DFT results

rVV10 run on rhombohedral dibismuth tritelluride, +0.8% uniaxial strain along [0001] (remark: doubtful: the gap is so narrow that the bands may be inverted) finished: conduction-band effective mass = 0.08 m₀ [measured: unstrained Bi2Te3 (tetradymite, R-3m): electron mass 0.58 m_e (density-of-states)]
DFT-HSE06 run on Sc8Te3Se9 [C2], +4.5% biaxial strain in the (010) plane finished: unit-cell edge length a = 11.61 Å, lattice parameter b = 7.667 Å, lattice parameter c = 13.52 Å, mass per unit volume = 4.421 g/cc, mean distance to the closest neighbouring atom = 2.719 Å, minimum first-shell distance around Te = 2.874 Å
DFT-r2SCAN run on Au4 In7 Rh2 Sn1 [Pm] finished: E_f = -0.3 eV per atom
DFT-HSE06 run on In2PAs [Pm], +1.6% biaxial strain in the (001) plane finished: computed bandgap = 0.7 eV
HSE06+D3(BJ) run on bismuth diselenide (BiSe₂) [C2/m] finished: computed bandgap = 1.3 eV
DFT-PBEsol run on TiVN2 [R-3m] finished: density of electronic states g(E) within roughly 0.2 eV on either side of the Fermi level = 0.528 states/eV per atom, ⟨vF⟩ = 4.834 10⁵ m/s
DFT-PBEsol run on Ti3Co4Pt [R-3m] finished: atomic volume = 12 Å³/atom
DFT (LDA) run on C2 Ge1 Si1 [Pmm2] finished: density of electronic states g(E) within roughly 0.2 eV on either side of the Fermi level = 0.269 states/eV per atom, ⟨vF⟩ = 7.548 10⁵ m/s
SCAN run on Ag1 Al5 Ti4 [P4/mmm] finished: density of electronic states g(E) within roughly 0.2 eV on either side of the Fermi level = 0.645 states/eV per atom
DFT-HSE06 run on Mg2Be2S3Te [Pmmm] (remark: doubtful: it includes the strain energy of another functional's geometry) finished: E_f = -0.7 eV per atom
PBEsol+DMFT run on Hf3 Ni1 P1 [Cmcm] finished: largest paramagnetic-state d-shell local moment at long times = 0.009 Bohr magnetons, largest instantaneous d-shell magnetic moment = 1.058 Bohr magnetons, quasiparticle mass renormalization = 1.056
DFT-r2SCAN run on At2 Cl2 Cs2 Ge1 [I4/mmm], on the lattice of Cs2SnCl2At2 finished: B0 = 8 GPa
DFT (LDA) run on L12-ordered Fe₃Pt, +1% biaxial strain in the (111) plane, other dimensions held finished: density of electronic states g(E) within roughly 0.2 eV on either side of the Fermi level = 1.278 states/eV per atom, ⟨vF⟩ = 2.873 10⁵ m/s, spin polarization near EF = -45.19 %, largest local magnetic moment (spin contribution) = 2.665 Bohr magnetons [measured: unstrained Fe3Pt (Cu3Au type, Pm-3m): ordered moment 2.7 μB (for Fe, 4.2 K, atomically ordered)]
optB88-vdW run on P1 Sb1 Ti2 [P6₃/mmc], -2% uniaxial strain along [11-20] finished: density of electronic states g(E) within roughly 0.2 eV on either side of the Fermi level = 0.401 states/eV per atom, energy difference ΔE with respect to the unstrained lattice = 3.248 meV atom⁻¹, uniaxial normal stress (compression negative) = -2.745 GPa
revTPSS run on hexagonal close-packed elemental tantalum finished: atomic volume = 18 Å³/atom [measured: Ta (P-421m): volume 18.41 Å³/atom (diffraction)]
DFT-r2SCAN run on Ba3 Hf2 O9 Sn1 [P4/mmm], at 1.5 GPa finished: conduction-band effective mass = 0.45 m₀